Task: estimate the PBEsol on HSE06 bands + SOC result for GeMgN2 in P3m1, #156 (+1.5% equibiaxial strain in (0001)) (remark: doubtful).
Answer: mean μe in the strained plane at room temperature 562.1 cm²/(V s)

Task: estimate the PBEsol on HSE06 bands + SOC result for wurtzite CSi (+3% equibiaxial strain in (0001)) (remark: doubtful).
Answer: mean μe in the strained plane at room temperature 780.9 cm²/(V s), isotropically averaged hole mobility (T = 300 K) 479.1 cm²/(V s), average hole drift mobility in the plane of strain at room temperature 214.9 cm²/(V s) and component of the hole mobility tensor normal to the strained plane at room temperature 1007 cm²/(V s)
When unstrained CSi (4-layer polytype, P63mc) is measured, the electron mobility is 900 cm²/(V s) (300 K, handbook's upper value for pure samples). When unstrained CSi (4H, P63mc) is measured, the hole mobility is 115 cm²/(V s) (298 K).